DFT results

rocksalt ScN (space group Fm-3m), at p = 6 GPa
functional: PET-OMAD-S (machine-learned potential)
polycrystalline longitudinal elastic wave velocity v_l: 10.06 km s⁻¹
aggregate shear-wave velocity V_S: 6.273 km s⁻¹
θ_D^el: 930.8 K
observed: ScN (Fm-3m) at ambient pressure: Debye temperature 721 K

face-centered cubic Pb
functional: DFT-PBE
polycrystalline longitudinal elastic wave velocity v_l: 2.223 km s⁻¹
aggregate shear-wave velocity V_S: 0.977 km s⁻¹
θ_D^el: 103.5 K
observed: longitudinal speed of sound 2160 m/s (rolled), transverse speed of sound 0.7 km/s (293 K), Debye temperature 88 K (fcc, 298 K)

GaAs
functional: PET-OMAD-S (machine-learned potential)
polycrystalline longitudinal elastic wave velocity v_l: 4.637 km s⁻¹
aggregate shear-wave velocity V_S: 2.664 km s⁻¹
θ_D^el: 311.1 K
observed: longitudinal speed of sound 5.09 km/s (298 K), transverse speed of sound 3.35 km/s (300 K), Debye temperature 358 K (single crystal, 200 K, calorimetric)

AlB3P4 (space group P-43m)
functional: PET-OMAD-S (machine-learned potential)
polycrystalline longitudinal elastic wave velocity v_l: 9.466 km s⁻¹
aggregate shear-wave velocity V_S: 5.612 km s⁻¹
θ_D^el: 773.6 K

perovskite-type InSc3B
functional: PET-OMAD-S (machine-learned potential)
polycrystalline longitudinal elastic wave velocity v_l: 5.636 km s⁻¹
aggregate shear-wave velocity V_S: 3.294 km s⁻¹
θ_D^el: 401.1 K

half-Heusler PdLuSb
functional: PET-OMAD-S (machine-learned potential)
polycrystalline longitudinal elastic wave velocity v_l: 3.800 km s⁻¹
aggregate shear-wave velocity V_S: 2.016 km s⁻¹
θ_D^el: 238.2 K

AlFe2V (space group Fm-3m)
functional: PET-OMAD-S (machine-learned potential)
polycrystalline longitudinal elastic wave velocity v_l: 7.506 km s⁻¹
aggregate shear-wave velocity V_S: 4.297 km s⁻¹
θ_D^el: 635.0 K

CoGe (space group Pm-3m)
functional: MACE-MPA-0 (machine-learned potential)
polycrystalline longitudinal elastic wave velocity v_l: 4.946 km s⁻¹
aggregate shear-wave velocity V_S: 1.834 km s⁻¹
θ_D^el: 271.2 K
observed: CoGe (P213): Debye temperature 403 K (calorimetric, T^3 term of the low-temperature heat capacity)

YScCu2 (space group Fm-3m)
functional: DFT-PBEsol
polycrystalline longitudinal elastic wave velocity v_l: 4.688 km s⁻¹
aggregate shear-wave velocity V_S: 2.364 km s⁻¹
θ_D^el: 299.1 K

Al2CuCo (space group Fm-3m)
functional: PET-OMAD-S (machine-learned potential)
polycrystalline longitudinal elastic wave velocity v_l: 6.132 km s⁻¹
aggregate shear-wave velocity V_S: 3.058 km s⁻¹
θ_D^el: 446.4 K

cubic ZnS, at p = 2.5 GPa
functional: PET-OMAD-S (machine-learned potential)
polycrystalline longitudinal elastic wave velocity v_l: 5.488 km s⁻¹
aggregate shear-wave velocity V_S: 2.753 km s⁻¹
θ_D^el: 346.8 K
observed: ZnS (F-43m) at ambient pressure: transverse speed of sound 2.776 km/s (295 K, Voigt-Reuss-Hill average of measured elastic constants); ZnS (sphalerite, F-43m) at ambient pressure: longitudinal speed of sound 5.38 km/s (isotropic polycrystal average); ZnS (zinc blende, F-43m) at ambient pressure: Debye temperature 329 K (from elastic constants)

bcc Ba
functional: PET-OMAD-S (machine-learned potential)
polycrystalline longitudinal elastic wave velocity v_l: 1.883 km s⁻¹
aggregate shear-wave velocity V_S: 1.158 km s⁻¹
θ_D^el: 98.22 K
observed: longitudinal speed of sound 2.08 km/s (295 K), transverse speed of sound 1160 m/s (W type (bcc)), Debye temperature 110 K (compiled low-temperature limit)

Bi2Rb (space group Fd-3m)
functional: PET-OMAD-S (machine-learned potential)
polycrystalline longitudinal elastic wave velocity v_l: 2.456 km s⁻¹
aggregate shear-wave velocity V_S: 1.262 km s⁻¹
θ_D^el: 127.5 K
observed: Debye temperature 127 K (single crystal, calorimetric, low-temperature specific heat)

zincblende AlP, +2% (001) biaxial strain
functional: DFT-PBEsol
polycrystalline longitudinal elastic wave velocity v_l: 7.809 km s⁻¹
aggregate shear-wave velocity V_S: 4.440 km s⁻¹
θ_D^el: 534.3 K
observed: unstrained AlP (F-43m): Debye temperature 687 K (300 K)

vacancy-ordered double perovskite PtCs2Cl6 (space group Fm-3m)
functional: PET-MAD-S 1.6 (machine-learned potential)
polycrystalline longitudinal elastic wave velocity v_l: 2.260 km s⁻¹
aggregate shear-wave velocity V_S: 1.310 km s⁻¹
θ_D^el: 138.3 K

YLa3N (space group Pm-3m)
functional: MACE-MPA-0 (machine-learned potential)
polycrystalline longitudinal elastic wave velocity v_l: 3.772 km s⁻¹
aggregate shear-wave velocity V_S: 2.156 km s⁻¹
θ_D^el: 233.2 K

perovskite KMgF3 (space group Pm-3m)
functional: DFT-PBE
polycrystalline longitudinal elastic wave velocity v_l: 6.421 km s⁻¹
aggregate shear-wave velocity V_S: 3.784 km s⁻¹
θ_D^el: 527.0 K
observed: longitudinal speed of sound 6.669 km/s (perovskite, single crystal, 293 K, Hill average of single-crystal constants, ultrasonic pulse), transverse speed of sound 3.938 km/s (perovskite, single crystal, 298 K, Hill average of single-crystal constants, ultrasonic pulse), Debye temperature 557 K (perovskite, single crystal, 298 K, from elastic constants, from Hill average velocities, ultrasonic pulse)

Au2PtSc3 (space group P-3m1)
functional: DFT-PBEsol
polycrystalline longitudinal elastic wave velocity v_l: 4.105 km s⁻¹
aggregate shear-wave velocity V_S: 1.955 km s⁻¹
θ_D^el: 248.1 K

InBPSb (space group R3m), +3% biaxial strain in the (0001) plane
functional: DFT-PBEsol
polycrystalline longitudinal elastic wave velocity v_l: 4.828 km s⁻¹
aggregate shear-wave velocity V_S: 2.892 km s⁻¹
θ_D^el: 337.3 K

Heusler AlPd2Sc (space group Fm-3m)
functional: PET-OMAD-S (machine-learned potential)
polycrystalline longitudinal elastic wave velocity v_l: 4.873 km s⁻¹
aggregate shear-wave velocity V_S: 2.146 km s⁻¹
θ_D^el: 288.3 K

GeSiC2 (space group P-4m2), -2% biaxial strain in the (100) plane
functional: DFT-PBEsol
polycrystalline longitudinal elastic wave velocity v_l: 9.778 km s⁻¹
aggregate shear-wave velocity V_S: 5.971 km s⁻¹
θ_D^el: 890.3 K